Simulation summary

Within RPBE, orthorhombic ordered Hf₀.₂Ti₀.₈N in Immm is found to have a density of states within about 0.2 eV of the Fermi level of 0.416 states/eV per atom.
Within HSE06+D3(BJ), trigonal Zn₂CdS₃ in P3m1 is found to have a computed band gap of 2.55 eV.
Fe3Co2Ni in Cmmm was studied in DFT-PBEsol, where its density of states within about 0.2 eV of the Fermi level equals 1.031 states/eV per atom, its spin polarisation near the Fermi level equals -73.35 % and its largest spin moment on one atom equals 2.745 μB.
orthorhombic MnSeO₄ in Cmcm (spin-paired calculation) was studied in DFT-PBEsol, where its volume equals 11.1 Å³/atom. In experiments on MnSeO4 (Pnma), the volume is 13.39 Å³/atom (diffraction).